Simulation summary

PbSnO2 (R3m)
functional: r2SCAN
volume: 18.2 Å³/atom

orthorhombic TiLa<sub>2</sub>O<sub>5</sub>, (001) in-plane biaxial strain of +2%
functional: PBEsol
volume: 15.4 Å³/atom
experiment: unstrained TiLa2O5 (Pnma): volume = 15.47 Å³/atom (diffraction)

NaBiSn2O6 (P4mm)
functional: MACE-MPA-0 (machine-learned potential)
volume: 14.9 Å³/atom

2H-SnS2 (P-3m1)
functional: SevenNet-l3i5+D3(BJ) (machine-learned potential)
volume: 22.6 Å³/atom

orthorhombic SnCuAg<sub>2</sub> (Pmm2, no. 25), at p = 10 GPa
functional: PET-MAD-S 1.6 (machine-learned potential)
volume: 15.8 Å³/atom

wurtzite GaAs, (10-10) in-plane biaxial strain of -2%
functional: PBE
volume: 23.3 Å³/atom
experiment: unstrained GaAs (F-43m): volume = 22.59 Å³/atom (diffraction)

hexagonal Pd<sub>3</sub>Rh<sub>3</sub>V<sub>2</sub> (P6<sub>3</sub>/mmc, no. 194)
functional: PBE
volume: 14.2 Å³/atom

monoclinic VTiNb<sub>2</sub>S<sub>8</sub> (Cm, no. 8), (001) in-plane biaxial strain of +2%
functional: PBEsol
volume: 21.3 Å³/atom

monoclinic Pb<sub>3</sub>Se<sub>2</sub>Te (C2/m, no. 12), ordered, space group Immm
functional: PBE
volume: 31.7 Å³/atom

monoclinic Mo<sub>2</sub>SSe<sub>2</sub>Te (Cm, no. 8), +1.2% axial strain in the [001] direction
functional: PET-OMAD-S+D3(BJ) (machine-learned potential)
volume: 19.2 Å³/atom

trigonal Zn<sub>2</sub>Mg<sub>2</sub>S<sub>3</sub>Se (P3m1, no. 156)
functional: PET-OMat-S (machine-learned potential)
volume: 22.5 Å³/atom

trigonal MnCdS<sub>2</sub> (P-3m1, no. 164)
functional: SevenNet-l3i5 (machine-learned potential)
remark: not the ground state
volume: 19.4 Å³/atom

rhombohedral HfTi<sub>4</sub>CN<sub>4</sub> (R3m, no. 160), (0001) in-plane biaxial strain of -1.5%
functional: PET-OMat-S (machine-learned potential)
volume: 10.0 Å³/atom

orthorhombic Sn<sub>2</sub>GeSiO<sub>8</sub> (Pmmm, no. 47), (100) in-plane biaxial strain of +1%
functional: PBE
volume: 11.0 Å³/atom

monoclinic Ni<sub>3</sub>Pd<sub>3</sub>GeSi<sub>2</sub> (Pm, no. 6), -1.5% axial strain in the [100] direction
functional: PBEsol
volume: 12.7 Å³/atom

Ti3Ag (Pm-3m)
functional: EAM (force field)
volume: 18.0 Å³/atom
experiment: Ti3Ag (P4/mmm): volume = 17.31 Å³/atom (diffraction)